First-principles data

## BaSr3Mg2As4 (space group Cm), +1.5% uniaxial strain along [001], other dimensions held
r2SCAN results
E(ε) − E(0): 1.316 meV atom⁻¹
stress along the uniaxial loading direction (positive for tension): 0.932 GPa

## Ca₂ScSe₃ (space group Immm), fixed Ca₂LaSe₃ cell
HSE06 results
near-Fermi-level density of states (DOS, window half-width ≈ 0.2 eV): 0.382 states/eV per atom

## RbYS₂ (space group P6₃/mmc), +0.75% biaxial strain parallel to (101̄0)
GLLB-SC results
calculated band gap E_g: 4.62 eV
observed: RbYS2 (R-3m): band gap 4.04 eV (doped, band edge in photoluminescence excitation)

## ZrGe2S5Te (space group Cm)
r²SCAN+rVV10 results
V/N: 23.5 A^3/atom